Sb4SeTe5, sheet / GGA-PBE / lowest q = 0 optical phonon frequency ν$_{opt}$ (minus sign if imaginary) 34.97 cm-1
Sb$_2$SeTe$_2$, nanosheet, isotropic in-plane strain of +1.2% / r2SCAN meta-GGA / lowest q = 0 optical phonon frequency ν$_{opt}$ (minus sign if imaginary) 41.18 cm-1
γ-ZrH (P42/mmc), at 12 GPa / GGA-PBE / lowest q = 0 optical phonon frequency ν$_{opt}$ (minus sign if imaginary) 151.7 cm-1
Al$_6$P$_5$As (R3, No. 146) / SevenNet-0 (machine-learned potential) / lowest q = 0 optical phonon frequency ν$_{opt}$ (minus sign if imaginary) 102.4 cm-1
Mg$_4$SeTe$_3$ (P3m1, No. 156), (0001)-plane biaxial strain: +0.5% / GGA-PBE / lowest q = 0 optical phonon frequency ν$_{opt}$ (minus sign if imaginary) 31.75 cm-1 / orientationally averaged electronic relative permittivity ε$_r$,∞ 5.336 / mean long-wavelength refractive index 2.310
Sn5GeSi10 (P2) / PET-MAD-S 1.6 (machine-learned potential) / lowest q = 0 optical phonon frequency ν$_{opt}$ (minus sign if imaginary) 60.01 cm-1
SnGeSeTe (Pmn2$_1$, No. 31) / optB88-vdW / lowest q = 0 optical phonon frequency ν$_{opt}$ (minus sign if imaginary) 14.67 cm-1
Li$_2$Mg$_2$CS (P4mm, No. 99) / PET-MAD-S 1.6 (machine-learned potential) / lowest q = 0 optical phonon frequency ν$_{opt}$ (minus sign if imaginary) -144.6 cm-1
VMoGe4 (Pmc21) / PET-OMat-S (machine-learned potential) / lowest q = 0 optical phonon frequency ν$_{opt}$ (minus sign if imaginary) 95.18 cm-1
SrCaO$_2$ (R$\bar{3}$m, No. 166) / MACE-MPA-0 (machine-learned potential) / lowest q = 0 optical phonon frequency ν$_{opt}$ (minus sign if imaginary) 130.8 cm-1
NiHg4 (Im-3m), at 6 GPa / DFT-LDA / lowest q = 0 optical phonon frequency ν$_{opt}$ (minus sign if imaginary) 30.24 cm-1
PbSb2O6 (P-31m), +2.4% biaxial strain in the (10-10) plane / r2SCAN meta-GGA / lowest q = 0 optical phonon frequency ν$_{opt}$ (minus sign if imaginary) 53.50 cm-1 / orientationally averaged electronic relative permittivity ε$_r$,∞ 4.050 / mean long-wavelength refractive index 2.012; vs experiment: unstrained PbSb2O6 (P-31m): refractive index = 2.092 (at 589 nm, in the basal plane, immersion in Cargille liquids)
Zn2AsBr (R3m, #160), +0.75% shear strain between [0001] and [1-100] / DFT-LDA / lowest q = 0 optical phonon frequency ν$_{opt}$ (minus sign if imaginary) 39.83 cm-1
Cu3Au-type PtNi$_3$, external pressure of 2 GPa / PET-OMat-S (machine-learned potential) / lowest q = 0 optical phonon frequency ν$_{opt}$ (minus sign if imaginary) 154.2 cm-1
wurtzite zinc selenide (P6$_3$mc, No. 186) / GGA-PBE / lowest q = 0 optical phonon frequency ν$_{opt}$ (minus sign if imaginary) 52.53 cm-1
V2CO (P-6m2) / SevenNet-0 (machine-learned potential) / lowest q = 0 optical phonon frequency ν$_{opt}$ (minus sign if imaginary) -240.1 cm-1